Simulation summary

| formula | space group | system | method | remark | result | measured |
|---|---|---|---|---|---|---|
| Mn2CoGa | F-43m | +2.4% biaxial strain in the (111) plane | GGA-PBEsol | doubtful | theoretical bandgap energy 0.00 eV | unstrained Mn2CoGa (F-43m): band gap 0 eV (metallic, no gap) |
| B2 VRu | #221 | -1.5% biaxial strain in the (110) plane | SevenNet-l3i5 (machine-learned potential) | - | average volume per atom 13.6 A^3/atom | unstrained VRu (Pm-3m): volume 13.50 Å³/atom (diffraction) |
| LaSc2NC2 | P-3m1 | on the lattice of LaSc2NO2 | r²SCAN | - | electronic DOS in a window of about ±0.2 eV centered on the Fermi energy 0.892 states/eV per atom | - |
| monoclinic CdZn3Hg2S5Se | #8 | +3.6% biaxial strain in the (001) plane | r²SCAN | - | frequency of the lowest Γ-point optical mode (negative values denote imaginary frequencies) 13.93 cm⁻¹ | - |
| RbBrF6 | R-3m | +3% biaxial strain in the (10-10) plane | PET-OMat-S (machine-learned potential) | - | E(ε) − E(0) 2.179 meV atom⁻¹; avg. in-plane stress (+ = tension) 0.639 GPa | - |
| orthorhombic WNi2 | #63 | - | PBEsol+DMFT | - | largest lasting magnetic moment of any d shell in the paramagnetic regime 0.036 μB; max. instantaneous d moment 1.046 μB; quasiparticle mass enhancement 1.193 | - |
| InAlTe3 | R3c | - | GGA-PBEsol | - | average volume per atom 29.0 A^3/atom | - |
| tetragonal ZrPt2Cu | #139 | on the lattice of TiPt2Cu | HISS | - | theoretical bandgap energy 0.00 eV | - |
| Ag2ZnPbS4 | I-4 | -1.5% biaxial strain in the (001) plane | r²SCAN+rVV10 | - | E(ε) − E(0) 1.492 meV atom⁻¹; avg. in-plane stress (+ = tension) -0.691 GPa | - |
| cubic TiOsIn2 | #216 | - | BEEF-vdW | - | theoretical bandgap energy 0.00 eV | - |
| tetragonal CuHg2GaSe4 | #82 | - | HSE | - | average volume per atom 25.5 A^3/atom | - |
| AuCuGaAl | Cmme | - | r²SCAN+SOC | - | electronic DOS in a window of about ±0.2 eV centered on the Fermi energy 0.257 states/eV per atom | - |